| Crystal | Space group | System | Method | Remark | Volume [Å3/atom] | experimental value |
|---|---|---|---|---|---|---|
| Sn2Ge2SSeTe2 | Pm | 2/2 superlattice | rev-vdW-DF2 | - | 27 | - |
| CuCoNiGe2 | Pm | 2/2 superlattice | SevenNet-l3i5 (machine-learned potential) | - | 13 | - |
| TiNbCu2Al4 | P-4m2 | - | PET-OMAD-S (machine-learned potential) | - | 15 | - |
| Cd3ZnTe2Se2 | Pm | - | PBEsol | - | 29 | - |
| FeSb2 (iron diantimonide) | Pnnm | - | PET-OMat-S (machine-learned potential) | - | 20 | volume 20.32 Å³/atom (diffraction) |
| LiAu3 | P6_3/mmc | - | PET-MAD-S 1.6 (machine-learned potential) | - | 17 | LiAu3 (Pm-3m): volume 15.68 Å³/atom (diffraction) |
| rhombohedral sodium metaniobate | R3c | - | PET-OMAD-S (machine-learned potential) | - | 12 | volume 11.93 Å³/atom (84 K, diffraction) |
| Hf2Zr2CN3 | C2/m | 2/2 superlattice | PET-OMat-S (machine-learned potential) | - | 12 | - |
| cubic barium zirconium oxide | - | - | PET-OMat-S (machine-learned potential) | - | 15 | volume 14.73 Å³/atom (diffraction) |
| 2H-BaMnO3 | P63/mmc | - | PBE | not the ground state | 14 | volume 13.54 Å³/atom (diffraction) |
| AuCu2 | P-3m1 | - | EAM (force field) | - | 14 | - |
| TaVCo6 | Cmme | 2/2 superlattice | MACE-MPA-0 (machine-learned potential) | - | 12 | - |
| Pb2Sn2TeSSe2 | P4/mmm | 2/2 superlattice | PET-OMat-S (machine-learned potential) | - | 30 | - |
| Mg3In3SiGe | P1 | 2/2 superlattice | PBE | - | 23 | - |
| MoVS2Se2 | P3m1 | - | PBE+D3(BJ) | - | 18 | - |
| CsRbBr2 | P4/mmm | 2/2 superlattice | PBE | - | 40 | - |